cinnabar mercury telluride (P3_121, trigonal), P = 2 GPa / DFT (PBEsol) / volume 28.3 Å³/atom; vs lab value: HgTe (F-43m) at ambient pressure: volume = 33.85 Å³/atom (diffraction)
ordered CdTe0.25S0.75 (P-43m, cubic), +2.4% uniaxial strain parallel to [111] / DFT (PBEsol) / hole mass (harmonic mean over directions) 0.201 m_e / energy relative to the unstrained cell 2.812 meV/atom / uniaxial stress, positive in tension 1.514 GPa